First-principles data

| compound | space group | case | theory | remark | result | experiment |
|---|---|---|---|---|---|---|
| CuRh2O4 | Fd-3m | - | MACE-MPA-0 (machine-learned potential) | - | volume 11 Å³/atom | CuRh2O4 (I41/amd): volume = 10.76 Å³/atom (295 K, diffraction) |
| ScNi3Ga2 | P6_3/mmc | -1% uniaxial strain along [0001] | DFT (PBEsol) | - | volume 13 Å³/atom | - |
| C3Se2 | Cmce | - | rev-vdW-DF2 | - | formation energy 0.9 eV/atom | - |
| In7Te | Fm-3m | +0.8% uniaxial strain along [111] | DFT (r2SCAN) | doubtful: the k-mesh, or the interpolation on it, may be too coarse | density of states within about 0.2 eV of the Fermi level 0.349 states/eV per atom; energy relative to the unstrained cell 0.259 meV/atom; uniaxial stress, positive in tension 0.403 GPa | - |
| Au8In2Bi | P-1 | +0.8% biaxial strain in the (100) plane | DFT (r2SCAN) | - | lattice constant a 5.158 Å; lattice constant b 5.766 Å; lattice constant c 8.081 Å; density 14.99 g/cm³; mean distance to the nearest neighbour 2.862 Å; shortest distance from Au to its first shell of neighbours 2.774 Å | - |
| Hg4PbSe4Te | Imm2 | - | PET-OMat-S+D3(BJ) (machine-learned potential) | - | volume 33 Å³/atom | - |
| As2Te5 | C2/m | +2% biaxial strain in the (100) plane | rev-vdW-DF2 | - | volume 31 Å³/atom | - |
| Ru5NiSi6 | C2/m | +2% uniaxial strain along [010], other dimensions held | SevenNet-l3i5 (machine-learned potential) | - | energy relative to the unstrained cell 5.856 meV/atom; uniaxial stress, positive in tension 7.210 GPa | - |
| In2GaSe2S | P3m1 | - | r2SCAN+D4 | doubtful: it includes the strain energy of another functional's geometry | formation energy -0.7 eV/atom | - |
| K2SI3Br3 | Fmm2 | - | r2SCAN+D3(BJ) | doubtful | hole mass (harmonic mean over directions) 0.820 m_e | - |
| KBiHf2O6 | R3 | - | DFT (r2SCAN) | - | volume 14 Å³/atom | - |
| dicobalt phosphide | I4/mmm | - | DFT (r2SCAN) | - | bulk modulus 243 GPa | - |
| Zr2SiGeO8 | Pmma | - | N12 | doubtful: it includes the strain energy of another functional's geometry | formation energy -2.7 eV/atom | - |
| RbAmO2F2 | R-3m | +0.75% biaxial strain in the (11-20) plane | DFT (PBEsol) | - | net magnetic moment 0.7 μB/atom | - |
| borane trimethylamine complex | R3m | at 3 GPa | SCAN+rVV10 | - | hole mass (harmonic mean over directions) 2.395 m_e | - |
| Mg3Hg3Se2Te4 | P3m1 | - | DFT (r2SCAN) | - | hole mass (harmonic mean over directions) 0.139 m_e; shear modulus (Hill average) 14.30 GPa; Young's modulus (Hill average) 38.47 GPa; elastic constant C11 62.78 GPa; elastic constant C12 34.83 GPa | - |
| silver indium ditelluride | P3m1 | - | DFT (PBEsol) | - | lattice constant a 4.559 Å; lattice constant c 7.383 Å; density 5.973 g/cm³; mean distance to the nearest neighbour 2.739 Å; shortest distance from Te to its first shell of neighbours 2.695 Å; longest distance from Te to its first shell of neighbours 2.908 Å | AgInTe2 (chalcopyrite, I-42d): density = 6.08 g/cm³ |
| o-Ni4B3 | - | - | DFT (PBEsol) | - | density of states within about 0.4 eV of the Fermi level 0.342 states/eV per atom | - |
| Pb4SnSe2Te3 | Imm2 | - | GAM | doubtful: it includes the strain energy of another functional's geometry | formation energy -0.3 eV/atom | - |
| VSi4C5 | R3m | - | DFT (PBEsol) | - | density of states within about 0.2 eV of the Fermi level 0.188 states/eV per atom; spin polarisation near the Fermi level 32.97 %; largest spin moment on one atom 0.727 μB | - |
| KBiSTe | R3m | R3m order with 33% unlike pairs | DFT (LDA) | - | volume 30 Å³/atom | - |
| W2Fe3Si | P6_3/mmc | spins up-up-down | rMS-RPBEl | doubtful | energy relative to the parallel start 140.4 meV per Fe atom | - |
| Co2In3Ni2 | R3m | - | PBEsol+DMFT | - | computed band gap 0.0 eV | - |
| sodium aluminum double tungstate | P-3m1 | - | hybrid DFT (HSE06) | - | lattice constant a 5.571 Å; lattice constant c 6.378 Å; density 5.287 g/cm³; mean distance to the nearest neighbour 1.843 Å | - |
| VPO5 | P4/nmm | started as P4/nmm | BEEF-vdW | - | computed band gap 1.4 eV | - |
| CaAu4Bi4 | I4/m | - | DFT (PBEsol) | - | volume 26 Å³/atom | - |
| Hf3Ta3Si4 | Amm2 | +1% uniaxial strain along [100] | PET-OMAD-S (machine-learned potential) | - | volume 16 Å³/atom | - |
| InGaAlTe4 | P-4 | P-4 order with 67% unlike pairs | MACE-MPA-0 (machine-learned potential) | doubtful | formation energy -0.4 eV/atom | - |
| Mg2Ag3Cd3 | P-6m2 | - | DFT (LDA) | - | density of states within about 0.2 eV of the Fermi level 0.306 states/eV per atom | - |
| TiPtAu7 | Imm2 | - | DFT (PBEsol) | doubtful: it relaxed to a cell whose proportions differ from the given one's by over 8% | volume 17 Å³/atom | - |
| Co4AgAl5 | P4/mmm | - | PET-OMat-S (machine-learned potential) | - | lowest optical phonon at the zone centre (negative if imaginary) 61.53 cm⁻¹ | - |
| BaAg2Sn3 | P6/mmm | - | hybrid DFT (HSE06) | doubtful: the k-mesh, or the interpolation on it, may be too coarse | density of states within about 0.2 eV of the Fermi level 0.301 states/eV per atom | - |